Simulation summary

When 2H-tungsten disulfide (P6₃/mmc) is calculated with PBE0@PBE, the computed min. direct gap is 2.958 eV. As measured, it has a smallest direct gap of 2.0 eV (300 K, A exciton transition energy, exciton binding not added).
When Pb₂HfTiO₆ (R3m) is calculated with hybrid DFT (HSE06), the computed min. direct gap is 3.896 eV.
When Sr2HfSnO6 (P4/m) is calculated with DFT (PBE), the computed min. direct gap is 3.697 eV.
We ran PBE0@PBE on Ag4ClI3 (P3m1) (+2% uniaxial strain along [11-20]) and found that its computed min. direct gap is 2.831 eV.
When Sr₂Zr₂OSe₅ (Amm2) is calculated with DFT (PBE), the computed min. direct gap is 0.405 eV.
When 1T-hafnium disulfide is calculated with DFT (LDA), the computed min. direct gap is 1.565 eV.
When BiScO3 (R3c) (-1% biaxial strain in the (0001) plane) is calculated with mBJ, the computed min. direct gap is 4.040 eV.
When calcium stannate (CaSnO₃) (R3m) is calculated with HSE06@PBE, the computed min. direct gap is 4.575 eV.
We ran HSE06@PBE on ordered Cd₀.₁₂₅Zn₀.₈₇₅S (P3m1) (+5.4% shear strain between [0001] and [1-100]) and found that its computed min. direct gap is 2.549 eV.
When YbMg₂Sb₂ (P3̄m1) (+0.75% biaxial strain in the (0001) plane) is calculated with hybrid DFT (HSE06) (remark: 4f levels left out), the computed min. direct gap is 1.859 eV.
We ran hybrid DFT (HSE06) on high quartz (silica) (at 10 GPa) and found that its computed min. direct gap is 7.610 eV. In the lab, SiO2 (P42/mnm) at ambient pressure shows an optical gap of 8.75 eV (single crystal, 290 K, optical absorption threshold).
We ran HSE06+D3(BJ) on GaN (P63/mmc) and found that its computed min. direct gap is 2.570 eV. Measurements on GaN (P63mc) find a band gap of 3.39 eV (bulk).
When Cd2Zn3S4Se (R3m) is calculated with DFT (PBEsol), the computed min. direct gap is 1.245 eV.
We ran hybrid DFT (HSE06) on ordered Sn₀.₂₅Ge₀.₁₂₅Si₀.₆₂₅ (Pm) and found that its computed min. direct gap is 0.971 eV.
We ran WC on wurtzite magnesium telluride (-1.2% biaxial strain in the (0001) plane) and found that its computed min. direct gap is 2.382 eV. As measured, unstrained MgTe (β, wurtzite, P63mc) has a band gap of 3.49 eV (direct).
We ran HSE06@PBE on Al2GaAs3 (I-4m2) (+2% biaxial strain in the (110) plane) and found that its computed min. direct gap is 1.948 eV.
When ordered Sn₀.₃Si₀.₇ (R3m) (-2.4% biaxial strain in the (0001) plane, other dimensions held) is calculated with DFT (r2SCAN) (remark: doubtful: the gap is so narrow that the bands may be crossed or inverted), the computed min. direct gap is 0.596 eV.
When ordered Ge₀.₅Si₀.₅O₂ (P6₃mc) is calculated with DFT (PBEsol), the computed min. direct gap is 4.274 eV.
When Li₅TaO₅ (C2/m) (+1.6% uniaxial strain along [100]) is calculated with hybrid DFT (HSE06), the computed min. direct gap is 5.364 eV.
When SnGe₂SeTe₂ (P3m1) (+5.4% shear strain between [0001] and [1-100]) is calculated with DFT (r2SCAN), the computed min. direct gap is 0.373 eV.
We ran revPBE on MgCdZnO₃ (P3m1) and found that its computed min. direct gap is 0.654 eV.
We ran HSE06@PBE on Cd₄ZnHgTe₆ (Pm) and found that its computed min. direct gap is 1.136 eV.
We ran DFT (PBE) on NaLiTa2O6 (Fm-3m) (at 2.5 GPa) and found that its computed min. direct gap is 2.299 eV.
We ran hybrid DFT (HSE06) on OsO4 (C2/c) and found that its computed min. direct gap is 4.468 eV.
When SnZrSe₄ (I4̄) (on the lattice of SnGeSe4) is calculated with DFT (r2SCAN), the computed min. direct gap is 1.698 eV.
We ran DFT (PBEsol) on cubic strontium titanate (+2.4% uniaxial strain along [111]) and found that its computed min. direct gap is 2.084 eV. Experimentally, unstrained SrTiO3 (cubic perovskite, Pm-3m) has a smallest direct gap of 3.75 eV.
When SrZn₂As₂ (P3̄m1) is calculated with DFT (r2SCAN), the computed min. direct gap is 0.715 eV.
When Sr₂PbMgNb₂O₉ (P3̄m1) (at 5 GPa) is calculated with HSE06@PBE, the computed min. direct gap is 4.942 eV.
We ran DFT (PBEsol) on α-GeTe (R3m) (+2.25% biaxial strain in the (0001) plane, other dimensions held) and found that its computed min. direct gap is 0.788 eV.
When MgZn2O3 (Immm) is calculated with DFT (PBEsol), the computed min. direct gap is 2.304 eV. Experimentally, MgZn2O3 (alloy, P63mc) has a band gap of 3.99 eV (film, optical transmission).
We ran DFT (r2SCAN) on KLaTi2O6 (P4/mmm) and found that its computed min. direct gap is 2.466 eV.
When In2PAs (P-4m2) (+2.25% shear strain between [001] and [100]) is calculated with DFT (PBEsol) (remark: doubtful: the gap is so narrow that the bands may be crossed or inverted), the computed min. direct gap is 0.048 eV.